First-principles data

| Formula | Symmetry | Case | Functional | Remark | Result | experiment |
|---|---|---|---|---|---|---|
| cubic HfNb | Fd-3m, #227 | - | PBEsol | - | crystallographic density Dx 11.72 g/cm^3; mean nearest-neighbor separation 2.923 Å; a-axis length 6.751 Å; mean distance d_avg of the 8 nearest atoms from the Hf site 2.923 Å | - |
| ScNbO4 | C2/m | - | LDA | - | average electron effective mass 0.99 m_0 | - |
| cubic RuNiZnGa | F-43m, #216 | - | rVV10 | - | elastic stiffness coefficient c44 90.36 GPa; Poisson's ratio (Voigt–Reuss–Hill average) 0.322; polycrystalline longitudinal sound velocity 5.307 km/s; aggregate shear-wave velocity VS 2.721 km/s; Debye temperature from elastic constants 382.6 K | - |
| monoclinic Y4GaSi3 | Cm, #8 | - | r2SCAN | - | V/N 22.3 A^3/atom | - |
| MgYAuGa | F-43m | +2% uniaxial strain along [110], other dimensions held | MACE-MPA-0 (machine-learned potential) | - | strain energy 2.749 meV/atom; uniaxial stress σ (positive in tension) 2.037 GPa | - |
| trigonal Y2CN2O2 | P-3m1, #164 | on the lattice of Lu2CN2O2 | r2SCAN | - | mean nearest-neighbor separation 1.767 Å; mean distance d_avg of the 7 nearest atoms from the Y site 2.330 Å | - |
| orthorhombic TiGeO4 | Cmmm, #65 | at 10 GPa | r2SCAN | - | a-axis length 6.293 Å; lattice parameter b 6.328 Å; cell length c 2.879 Å; crystallographic density Dx 5.344 g/cm^3; mean nearest-neighbor separation 1.886 Å; minimum distance from O to its nearest neighbors 1.878 Å | - |
| rocksalt ZrS | Fm-3m, #225 | - | PBEsol | - | density of states within about 0.2 eV of the Fermi energy 0.659 states/eV per atom; average band velocity magnitude at EF 8.288 10⁵ m/s | - |
| orthorhombic In2S3 | Imm2, #44 | - | HSE06 | - | calculated energy band gap 1.89 eV | In2S3 (I41/amd): band gap 1.96 eV |
| orthorhombic CaSnPbTe3 | Imm2, #44 | - | LDA | - | directionally averaged hole effective mass (harmonic mean) 0.140 m_0 | - |
| Ti2RhPtIn2 | P-6m2 | - | PBEsol | - | incompressibility 160 GPa | - |
| B2 NiMn | - | - | mBEEF | - | density of states within about 0.4 eV of the Fermi energy 0.462 states/eV per atom; spin polarization ratio near the Fermi energy -31.24 %; maximum atom-resolved spin moment 3.878 μB | - |
| beta-Si3N4 | - | +1.12% shear strain between [0001] and [11-20] | PBEsol | - | strain energy 0.396 meV/atom; shear stress component 1.082 GPa | - |
| orthorhombic ordered Mg0.75Hg0.25S0.25Se0.75 | Amm2, #38 | - | SG4 | - | aggregate shear-wave velocity VS 1.828 km/s; Debye temperature from elastic constants 207.6 K | - |
| orthorhombic In2S2Se | Imm2, #44 | - | BEEF-vdW | - | lowest zone-centre optic mode frequency (negative when imaginary) 23.17 cm-1 | - |
| Mg2ZnCdTe4 | I-4 | - | PBEsol | - | Debye temperature from elastic constants 182.7 K | - |
| orthorhombic MnO | Cmc21, #36 | - | optB88-vdW+U+SOC | - | maximum atom-resolved spin moment 4.451 μB; largest single-atom μ_orb (magnitude) 0.001 μB | MnO (Fm-3m): ordered moment 4.892 μB (for Mn, bulk) |
| CsAlSe3 | Cc | +1.6% biaxial strain in the (001) plane | HSE06 | doubtful: two programs disagree under PBEsol | V/N 35.8 A^3/atom | - |
| triclinic Sb2SnSe5 | P1, #1 | -2.4% biaxial strain in the (001) plane | GW (G₀W₀@HSE06) | - | calculated energy band gap 2.43 eV | - |
| Hg5SeTe4 | I-4 | - | PBEsol | without LO-TO splitting | highest Γ-point phonon frequency 158 cm-1 | - |
| rhombohedral Cs4ZnP2 | R-3m, #166 | - | r2SCAN | - | εs 8.8 | - |
| orthorhombic VAu | Cmmm, #65 | - | PBEsol | - | density of states within about 0.2 eV of the Fermi energy 1.131 states/eV per atom; average band velocity magnitude at EF 2.493 10⁵ m/s; direction-averaged Drude plasma frequency 4.326 eV; (ρλ)_avg over directions 8.382 10⁻¹⁶ Ω m² | - |
| trigonal InGa2N2As | P3m1, #156 | +3.6% biaxial strain in the (10-10) plane, other dimensions held | r2SCAN | - | lowest zone-centre optic mode frequency (negative when imaginary) 63.52 cm-1 | - |
| hexagonal Ca3NBi | P63/mmc, #194 | - | r²SCAN50 | - | V/N 24.8 A^3/atom | Ca3NBi (Pm-3m): volume 23.36 Å³/atom (diffraction) |